Simulation summary

| Crystal | Space group | Case | Method | Remark | Result | expt. |
|---|---|---|---|---|---|---|
| RbSrVO4 (rubidium strontium vanadium oxide) | P212121 | - | DFT-r2SCAN | - | largest local spin magnetic moment μ_spin 0.000 Bohr magnetons | - |
| GaAlSb2 | P3m1 | - | DFT-PBEsol | - | energy relative to the Cm phase 0.70 meV atom⁻¹ | - |
| NiAs-type IrSn | - | - | DFT-PBEsol | without LO-TO splitting | highest Γ-point phonon frequency 177 cm-1 | - |
| intermetallic Ac2ZnHg | Fm-3m | - | LAK | doubtful | average v_F 3.879 10⁵ m/s | - |
| RbCuInN2 (rubidium copper indium nitride) | P-4m2 | - | PET-OMat-S (machine-learned potential) | without LO-TO splitting | highest Γ-point phonon frequency 516 cm-1 | - |
| TaMoSe2Te2 | P-6m2 | - | rev-vdW-DF2 | - | DOS within ~0.2 eV of E_F 0.587 states/eV per atom | - |
| NiSi | Pmmn | - | DFT-PBE | - | volume per atom 11.7 A^3/atom | NiSi (Pnma): volume 12.15 Å³/atom (diffraction) |
| Cu3Au-type Pt3Sn | - | pressurized to 2 GPa | DFT (LDA) | - | DOS within ~0.2 eV of E_F 0.286 states/eV per atom; average v_F 3.223 10⁵ m/s | - |
| clinoenstatite (magnesium metasilicate) | - | - | DFT-r2SCAN | - | unit-cell edge length a 9.375 Å; unit-cell edge length b 8.810 Å; unit-cell parameter c 5.166 Å; mass per unit volume 3.212 g/cm³; average nearest-neighbor distance 1.692 Å; angle β between the conventional lattice vectors a and c 103.3 deg | a = 9.607, b = 8.815, c = 5.169 Å (299 K, X-ray powder diffraction, on the paper's own axes), density 3.28 g/cm³ (monoclinic) |
| SrCaTi2O6 (strontium calcium titanium oxide) | Cmcm | biaxially strained by -1% in the (001) plane | DFT-PBEsol | doubtful | effective mass of electrons 0.62 m₀ | - |
| TaNbVN3 | P3m1 | - | PET-OMat-S (machine-learned potential) | - | volume per atom 10.3 A^3/atom | - |
| α-tungstia | P4/ncc | - | DFT-PBE | - | energy relative to the P1 phase -37.18 meV atom⁻¹ | - |
| NbW3 | Ama2 | - | DFT-PBE | - | DOS within ~0.2 eV of E_F 0.662 states/eV per atom | - |
| Al4GaN5 (aluminum gallium nitride) | R3m | biaxially strained by +0.8% in the (0001) plane | DFT-PBEsol | - | unit-cell edge length a 3.137 Å; unit-cell parameter c 38.00 Å; mass per unit volume 3.809 g/cm³; average nearest-neighbor distance 1.901 Å; smallest first-neighbour distance of gallium 1.934 Å; longest Ga–X distance (X = first-shell neighbor) 1.957 Å | - |
| Sc7AlN8 (scandium aluminum nitride) | C2/m | - | MACE-MPA-0 (machine-learned potential) | - | lowest optical phonon frequency at Γ (imaginary shown as negative) 151.5 cm-1 | - |
| Si4CGe3 | Amm2 | +3% uniaxial deformation along [100], cell otherwise fixed | DFT-PBEsol | - | DOS within ~0.2 eV of E_F 0.136 states/eV per atom | - |